First-principles data

According to r²SCAN, TiRh4Zn2Mg (P4/mmm, #123) has a room-temperature resistivity of 9.2 uOhm cm.

According to GGA-PBEsol, TiPdSn (P6_3/mmc, #194) has a room-temperature resistivity of 35.2 uOhm cm.

At the r²SCAN level, TaVN2 (P321, #150) shows a room-temperature resistivity of 24.7 uOhm cm.

According to GGA-PBEsol, MoNi4 (I4/m, #87) has a room-temperature resistivity of 31.9 uOhm cm. Measurements on it find a resistivity of 48 μΩ cm (298 K).

At the r²SCAN level, BaPtGa3 (I4mm) shows a room-temperature resistivity of 25.0 uOhm cm.

According to GGA-PBEsol, LaPt2Si (R-3m, #166) has a room-temperature resistivity of 16.5 uOhm cm.

At the GGA-PBEsol level, TaMoIr2 (Cmmm, #65) shows a room-temperature resistivity of 11.8 uOhm cm.

At the r²SCAN level, LaCu (R-3m) (on the lattice of SrCu) shows a room-temperature resistivity of 96.7 uOhm cm.

According to GGA-PBEsol, HfTaTi2N2 (Pm, #6) has a room-temperature resistivity of 38.7 uOhm cm.

At the GGA-PBEsol level, Au2In3 (P-3m1, #164) shows a room-temperature resistivity of 16.2 uOhm cm.

At the GGA-PBEsol level, Pd2CuZn6 (P-62m, #189) shows a room-temperature resistivity of 7.5 uOhm cm.

According to GGA-PBEsol, NiRu2 (P-3m1, #164) has a room-temperature resistivity of 14.7 uOhm cm.

According to r²SCAN, BaMg2Au2 (I4/mmm, #139) has a room-temperature resistivity of 14.9 uOhm cm.

According to r²SCAN, Al2B (P-3m1, #164) has a room-temperature resistivity of 4.7 uOhm cm.

At the r²SCAN level, ZrTa2MoB4 (Pmm2, #25) shows a room-temperature resistivity of 24.8 uOhm cm.

At the GGA-PBEsol level, LaRhPt (Imma, #74) shows a room-temperature resistivity of 37.3 uOhm cm.

According to r²SCAN, InCuSb (F-43m) (on the lattice of AgCuSb) has a room-temperature resistivity of 7.7 uOhm cm.

According to r²SCAN, Sc3Pd2Zn (P4/mmm, #123) has a room-temperature resistivity of 18.3 uOhm cm.

At the r²SCAN level, TaIr2Cu (I4/mmm, #139) shows a room-temperature resistivity of 11.6 uOhm cm.

At the GGA-PBEsol level, HfNiCuIn (F-43m) shows a room-temperature resistivity of 22.8 uOhm cm.

According to GGA-PBEsol, Zr3PtRh2Zn3 (P-62m, #189) has a room-temperature resistivity of 75.9 uOhm cm.

According to r²SCAN, TiMo2Al (F-43m, #216) has a room-temperature resistivity of 72.5 uOhm cm.

At the r²SCAN level, Ru3CuAl2 (P3m1, #156) shows a room-temperature resistivity of 56.7 uOhm cm.

According to GGA-PBEsol, Ca2Ga3Si (Cm, #8) has a room-temperature resistivity of 44.3 uOhm cm.

At the GGA-PBEsol level, InNiSn (F-43m, #216) shows a room-temperature resistivity of 6.3 uOhm cm.

At the r²SCAN level, Sc2SnO (R-3m, #166) shows a room-temperature resistivity of 30.4 uOhm cm.

According to GGA-PBEsol, WAl (I41/amd) has a room-temperature resistivity of 23.9 uOhm cm.

According to r²SCAN, ScTa5 (Cmmm) (on the lattice of ScMo5) has a room-temperature resistivity of 46.7 uOhm cm.

At the GGA-PBEsol level, Sc3Ir2Cu (Cmmm, #65) shows a room-temperature resistivity of 12.8 uOhm cm.

According to GGA-PBEsol, SrCuGa3 (I4mm, #107) has a room-temperature resistivity of 12.4 uOhm cm.

At the GGA-PBEsol level, W2MoSi (Ama2, #40) shows a room-temperature resistivity of 13.6 uOhm cm.

According to GGA-PBEsol, Zr3Cu (P4/mmm, #123) has a room-temperature resistivity of 41.0 uOhm cm.